With AM05, we obtain for wurtzite aluminum arsenide (#186) (ε_biax = -2% in the (10-10) plane) a calculated bandgap energy of 1.54 eV. In the lab, unstrained AlAs (zincblende, F-43m) shows a band gap of 2.15 eV (300 K, indirect).
With HSEsol, we obtain for FeAlSr2O6 (#123) a calculated bandgap energy of 0.00 eV.
Calculations on ScTaO4 (scandium tantalate) (#36) with DFT-LDA yield a calculated bandgap energy of 3.35 eV.
Calculations on Si3C (#156) (ε_biax = +2.4% in the (0001) plane) with WC yield a calculated bandgap energy of 0.00 eV.
Calculations on In4CsSe3 (#123) with r2SCAN meta-GGA yield a calculated bandgap energy of 0.00 eV.
Calculations on ordered InSb0.5As0.5 (#8) (R3m atomic arrangement) with DFT (PBEsol) yield a calculated bandgap energy of 0.00 eV. In the lab, InSb0.5As0.5 (alloy, zinc blende, F-43m) shows a band gap of 0.11 eV (film, 5 K, magneto-infrared transmission).
Calculations on ordered Cd0.25Hg0.75I2 (#111) with HSE06@PBE yield a calculated bandgap energy of 2.14 eV.
With AM05, we obtain for PtTaSi2 (#31) a calculated bandgap energy of 0.00 eV.
With GLLB-SC, we obtain for AlBN2 (#156) (ε_biax = -1% in the (0001) plane) a calculated bandgap energy of 6.74 eV.
With DFT (PBE), we obtain for ordered Ge0.1Si0.9 (#119) (uniaxially strained by -1.6% along [100]) a calculated bandgap energy of 0.40 eV.
With PBEsol+D3(BJ), we obtain for body-centered cubic strontium (ε_biax = +0.8% in the (001) plane) a calculated bandgap energy of 0.00 eV. Experimentally, unstrained Sr (fcc, Fm-3m) has a band gap of 0 eV (a metal, no gap).
With DFT (PBEsol), we obtain for Sn3Sb4 (#176) (at a pressure of 3 GPa) a calculated bandgap energy of 0.00 eV.
With HSE06@PBE, we obtain for PbSrAsBr (#25) a calculated bandgap energy of 0.77 eV.
Calculations on Fe2Cr2C (#123) (+2% uniaxial deformation along [001], cell otherwise fixed) with LAK (remark: doubtful) yield a calculated bandgap energy of 0.00 eV.
With PBE0, we obtain for ordered Rb0.5K0.5Cl (#123) a calculated bandgap energy of 6.85 eV.
With DFT (PBE), we obtain for CdZn2S3 (Imm2) (+0.5% biaxial strain in the (100) plane) a calculated bandgap energy of 1.49 eV.